First-principles data

Au2HgSiS2Se2 in C2 was studied in SCAN, where its calculated Eg equals 1.78 eV. CoGe2I6 in C2/m was studied in DFT (r2SCAN), where its calculated Eg equals 0.63 eV. NiGe in P4/nmm was studied in RPA@r2SCAN, where its formation energy from the elements equals -0.14 eV atom⁻¹. Within r2SCAN+D3(BJ), Nb3Si2 in P4/mbm is found to have a V/N of 15.6 Å3/atom. Within SCAN, VO3 in P6322 (remark: doubtful: the run may have ended in a false, metastable or unconverged electronic or spin state) is found to have a magnetic moment per atom of 0.00 Bohr magnetons per atom. Within SOGGA, Ta4SbC2As in P-6m2 is found to have a V/N of 14.6 Å3/atom. Within hybrid DFT (HSE06), MnTe in Cmc21 (under biaxial strain of +1.2% in the (100) plane) is found to have a V/N of 32.8 Å3/atom. As measured, unstrained MnTe (P63/mmc) has a volume of 25.70 Å³/atom (300 K, diffraction). Within DFT (r2SCAN), γ-TaNO (-4.5% [001] uniaxial strain) is found to have a static dielectric constant ε0 of 40.3. ZnCdSi2Ge2O10 in C2 was studied in DFT (PBEsol), where its V/N equals 10.8 Å3/atom. PdNiAuIn in Pmmm (under biaxial strain of -1% in the (001) plane) was studied in HSE03, where its frequency of the lowest Γ-point optical mode (negative values denote imaginary frequencies) equals 89.69 cm-1. Within DFT (LDA), Nb2W3 in R-3m is found to have a V/N of 16.0 Å3/atom. Bi3SbO2Te4 in Cm was studied in DFT (r2SCAN) (remark: doubtful), where its average ε∞ equals 15.56 and its long-wavelength index of refraction (isotropic average) equals 3.945. Within EAM (force field), Pt8NiPd in P4/m (under biaxial strain of -0.8% in the (001) plane) is found to have a V/N of 14.5 Å3/atom. MoPt4 in I4/m was studied in HSE03, where its N(E) within ~0.4 eV of EF equals 0.720 states/eV per atom. zinc-blende InP was studied in r2SCAN0, where its calculated Eg equals 2.45 eV. In experiments on it, the band gap is 1.29 eV (zincblende, 300 K). Within DFT (r2SCAN), Nb8In in Fmmm is found to have a calculated Eg of 0.00 eV. RbGaBrCl2 in P1 was studied in DFT (r2SCAN), where its calculated Eg equals 4.10 eV. Within DFT (r2SCAN), rutile SnO2 in P42/mnm (under biaxial strain of -3% in the (110) plane) is found to have an a of 4.724 Å, a cell length c of 3.111 Å, a mass density of 7.213 g/cm³, a mean nearest-neighbour distance of 2.016 Å, a shortest Sn nearest-neighbour distance of 1.994 Å and a longest Sn bond length in the first coordination shell of 2.071 Å. When unstrained SnO2 (P42/mnm) is measured, a = 4.74, c = 3.187 Å (powder, room-temperature XRD). When unstrained SnO2 (cassiterite, P42/mnm) is measured, the density is 6.992 g/cm³ (299 K, X-ray diffraction). Within vdW-DF2, In2Ga2PAs3 in P3m1 (+1.2% [0001] uniaxial strain) is found to have an energy relative to the unstrained structure of 1.158 meV per atom and an axial stress under uniaxial loading (tensile positive) of 1.061 GPa. Hg7S3Te4 in Imm2 was studied in DFT (r2SCAN), where its mass density equals 7.676 g/cm³, its mean nearest-neighbour distance equals 2.673 Å, its a equals 4.448 Å, its lattice parameter b equals 31.24 Å, its cell length c equals 6.260 Å and its average nearest-neighbor distance at the 4-coordinate Hg site equals 2.732 Å. Within DFT (r2SCAN), TiPtO4 in I41md is found to have an effective mass of electrons of 0.96 m₀. Within hybrid DFT (HSE06), Y3GaN in Pm-3m (-0.8% [001] uniaxial strain) is found to have a N(E) within ~0.2 eV of EF of 0.332 states/eV per atom, an energy relative to the unstrained structure of 0.809 meV per atom and an axial stress under uniaxial loading (tensile positive) of -1.546 GPa. Y2GaSb4 in P-4m2 was studied in PET-OMAD-S (machine-learned potential) (remark: without LO-TO splitting), where its highest Γ-point phonon frequency equals 191 cm-1. Within PBEsol+DMFT, TiV3 in Fm-3m is found to have a largest long-lived d-shell local moment in the paramagnetic state of 0.602 Bohr magnetons, a max. d-shell μ_inst of 2.027 Bohr magnetons and a quasiparticle mass renormalization of 1.427.